Task: estimate the rev-vdW-DF2 result for W2Ta2SSe7 (space group P3m1).
Answer: density 8.656 g/cm³, mean distance to the nearest neighbour 2.554 Å, lattice constant a 3.360 Å, lattice constant c 25.79 Å and mean distance from the Ta site to its 6 nearest neighbours 2.562 Å

Q: What does PBE+D3(BJ) give for magnesium hafnate (space group P4mm)?
A: The density is 6.038 g/cm³, the mean distance to the nearest neighbour is 2.015 Å, the lattice constant a is 3.956 Å and the mean distance from the Hf site to its 5 nearest neighbours is 2.026 Å.

Q: What does PBE give for PtAg3 (space group P2/m)?
A: The density is 12.51 g/cm³, the mean distance to the nearest neighbour is 2.808 Å, the lattice constant a is 2.814 Å, the lattice constant b is 4.786 Å, the lattice constant c is 5.127 Å and the β of the conventional cell is 94.39 °.

Task: estimate the PBE result for Pb3Si (space group R3m).
Answer: density 7.232 g/cm³, mean distance to the nearest neighbour 2.803 Å, lattice constant a 4.667 Å, lattice constant c 23.73 Å and mean distance from the Pb site to its 4 nearest neighbours 2.943 Å

Q: What does PBEsol give for ZrVRuSi2 (space group I-4m2)?
A: The density is 6.576 g/cm³, the mean distance to the nearest neighbour is 2.465 Å, the lattice constant a is 3.796 Å, the lattice constant c is 10.50 Å and the mean distance from the Ru site to its 8 nearest neighbours is 2.544 Å.

Task: estimate the PBEsol result for W3SeO12 (space group Pmm2).
Answer: density 6.388 g/cm³, mean distance to the nearest neighbour 1.775 Å, lattice constant a 5.207 Å, lattice constant b 10.42 Å, lattice constant c 3.941 Å and mean distance from the Se site to its 5 nearest neighbours 1.739 Å

Measurements on LaS (Fm-3m) find a density of 5.61 g/cm³ (x-ray) and a = 5.854 Å.
Task: estimate the PBEsol result for rock-salt lanthanum monosulphide (space group Fm-3m).
Answer: density 5.799 g/cm³, mean distance to the nearest neighbour 2.903 Å, lattice constant a 5.807 Å and mean distance from the S site to its 6 nearest neighbours 2.903 Å

Task: estimate the PBE+D3(BJ) result for ordered MoS0.5Se1.5 (space group P-3m1) (P-3m1 ordered phase, 5% dissimilar pairs).
Answer: density 6.675 g/cm³, mean distance to the nearest neighbour 2.486 Å, lattice constant a 3.244 Å and lattice constant c 25.16 Å

Q: What does PBEsol give for GeSi3O8 (space group P321)?
A: The density is 2.415 g/cm³, the mean distance to the nearest neighbour is 1.626 Å, the lattice constant a is 5.083 Å and the lattice constant c is 17.51 Å.

Q: What does r2SCAN give for Zn3SSe2 (space group Immm)?
A: The density is 5.951 g/cm³, the mean distance to the nearest neighbour is 2.573 Å, the lattice constant a is 3.688 Å, the lattice constant b is 5.246 Å, the lattice constant c is 11.14 Å and the mean distance from the Zn site to its 6 nearest neighbours is 2.620 Å.

Task: estimate the PBE result for VMnNiSi (space group F-43m) (at 16 GPa).
Answer: density 7.343 g/cm³, mean distance to the nearest neighbour 2.419 Å and mean distance from the Mn site to its 10 nearest neighbours 2.493 Å

Task: estimate the PBE+D3(BJ) result for Bi7AsS4 (space group P3m1).
Answer: density 8.431 g/cm³, mean distance to the nearest neighbour 2.909 Å, lattice constant a 4.031 Å, lattice constant c 23.32 Å and mean distance from the S site to its first shell of neighbours 2.955 Å

In the lab, In2O (phase not stated) shows a density of 6.99 g/cm³.
Task: estimate the PBEsol result for indium(I) oxide (space group Pn-3m) (remark: doubtful).
Answer: density 6.418 g/cm³

Task: estimate the PBE result for ordered CdS0.5Te0.5 (space group R3m).
Answer: density 5.157 g/cm³, mean distance to the nearest neighbour 2.645 Å, lattice constant a 4.434 Å, lattice constant c 21.82 Å and mean distance from the Cd site to its 4 nearest neighbours 2.725 Å

Task: estimate the r2SCAN result for ordered Ge0.5Sn2.5N4 (space group F-43m) (+3% [001] uniaxial strain).
Answer: density 7.202 g/cm³, mean distance to the nearest neighbour 2.062 Å, shortest distance from Ge to its first shell of neighbours 1.979 Å, longest distance from Ge to its first shell of neighbours 1.979 Å and mean transverse strain -0.871 %

When NbRu (Pm-3m) is measured, a = 3.176 Å (β austenite, B2, high-temperature phase).
Q: What does PBEsol give for B2 NbRu (space group Pm-3m)?
A: The density is 10.44 g/cm³, the mean distance to the nearest neighbour is 2.716 Å, the lattice constant a is 3.137 Å and the shortest distance from Ru to another atom is 2.716 Å.

Measurements on InN (wurtzite, P63mc) find a density of 6810 kg/m³ (300 K).
Task: estimate the PBEsol result for indium(III) nitride (space group P-6m2).
Answer: density 8.256 g/cm³, mean distance to the nearest neighbour 2.354 Å, lattice constant a 3.209 Å, lattice constant c 2.906 Å and shortest distance from In to another atom 2.354 Å

Q: What does PBE give for BaSrZr2S6 (space group P-6m2)?
A: The density is 3.938 g/cm³, the mean distance to the nearest neighbour is 2.732 Å, the lattice constant a is 6.840 Å, the lattice constant c is 6.240 Å and the mean distance from the Zr site to its 6 nearest neighbours is 2.560 Å.

Task: estimate the PBEsol result for YSc3P4 (space group R-3m).
Answer: density 3.785 g/cm³, mean distance to the nearest neighbour 2.656 Å, lattice constant a 3.781 Å, lattice constant c 36.96 Å and mean distance from the P site to its 6 nearest neighbours 2.672 Å

Q: What does PBE give for Cs2LiInI6 (space group P4/mmm)?
A: The density is 4.265 g/cm³, the mean distance to the nearest neighbour is 3.164 Å, the lattice constant a is 6.031 Å, the lattice constant c is 12.30 Å and the mean distance from the In site to its 6 nearest neighbours is 2.959 Å.

Q: What does PBEsol give for Mn2Co4GaSn (space group R-3m)?
A: The density is 9.226 g/cm³, the mean distance to the nearest neighbour is 2.426 Å, the lattice constant a is 4.076 Å, the lattice constant c is 20.04 Å and the mean distance from the Sn site to its 8 nearest neighbours is 2.532 Å.

Measurements on ScAgSe2 (P212121) find a density of 5.33 g/cm³ (orthorhombic, AgErSe2 type, X-ray density).
Q: What does r2SCAN give for ScAgSe2 (space group P212121)?
A: The density is 5.765 g/cm³, the mean distance to the nearest neighbour is 2.698 Å, the lattice constant a is 3.996 Å, the lattice constant b is 6.773 Å, the lattice constant c is 13.23 Å and the mean distance from the Sc site to its 6 nearest neighbours is 2.736 Å.

As measured, MoO2 (P21/c) has a density of 6470 kg/m³ (298 K).
Task: estimate the r2SCAN result for MoO2 (space group Fd-3m).
Answer: density 6.151 g/cm³, mean distance to the nearest neighbour 2.042 Å, lattice constant a 8.206 Å and mean distance from the Mo site to its 6 nearest neighbours 2.042 Å

Task: estimate the PBE+D3(BJ) result for B4N3Sb (space group Imm2).
Answer: density 3.204 g/cm³, mean distance to the nearest neighbour 1.493 Å, lattice constant a 2.650 Å, lattice constant b 12.90 Å, lattice constant c 6.277 Å and mean distance from the Sb site to its 3 nearest neighbours 2.310 Å